compound	symmetry	case	theory	volume [Å³/atom]	experimental value
orthorhombic SrCuO2	Cmcm	(010)-plane biaxial strain: -2%	hybrid DFT (HSE06)	13.9	-
zinc-blende ZnS	-	under uniaxial strain of -1% in the [001] direction	Stillinger-Weber (force field)	19.7	unstrained ZnS (F-43m): volume = 19.84 Å³/atom (diffraction)
rhombohedral Ba3Sb2O8	R-3m	-	DFT (r2SCAN)	17.5	-
HfZrTa2Ge2	I4mm	-0.5% uniaxial strain along [110]	MACE-MPA-0 (machine-learned potential)	18.6	-
rhombohedral CaPtAl2	R3m	-	MS2	21.3	-
cubic Zr4PdPt3Ge4	P-43m	-	AM05	19.1	-
rhombohedral Ba4As2HBr	R-3m	-	rev-vdW-DF2	34.9	-
Au2Ni3AgIn2	C222	-	DFT (PBEsol)	15.1	-
Li3AgGe2O6	P21	-	hybrid DFT (HSE06)	12.0	-
orthorhombic BaSrNi4	Immm	-	DFT (r2SCAN)	20.7	-
tetragonal ZrGeO4	I41/amd	(001)-plane biaxial strain: +1%	PET-MAD-S 1.6 (machine-learned potential)	12.0	unstrained ZrGeO4 (I41/a): volume = 10.41 Å³/atom (diffraction)
rhombohedral TeSeO6	R-3	superlattice period 1 + 1	r2SCAN+rVV10	10.3	-